half-Heusler YPdBi (F-43m): calculated and measured properties

### Lattice constant a
| source | value | notes |
|---|---|---|
| r²SCAN | 6.687 Å | calculated |
| GGA-PBEsol | 6.626 Å | calculated |
| GGA-PBE | 6.724 Å | calculated |
| measured | 6.638 Å | half-Heusler C1b, powder XRD |
| measured | 6.64 Å | - |
| measured | 6.639 Å | 300 K, powder X-ray diffraction |
| measured | 6.63 Å | half-Heusler (MgAgAs type), single crystal, X-ray diffraction |

### Band gap
| source | value | notes |
|---|---|---|
| r²SCAN | 0.18 eV | calculated |
| GGA-PBE | 0.00 eV | calculated |
| DFT-LDA | 0.17 eV | calculated |
| WC | 0.00 eV | calculated |
| vdW-DF2 | 0.00 eV | calculated |
| BLYP | 0.00 eV | calculated |
| r2SCAN+rVV10 | 0.19 eV | calculated |
| LDA (VWN) | 0.00 eV | calculated |
| HSE | 0.31 eV | calculated |
| revPBE | 0.00 eV | calculated |
| TASK | 0.29 eV | calculated |
| measured | 0.1 eV | 4.6 K, scanning tunnelling spectroscopy |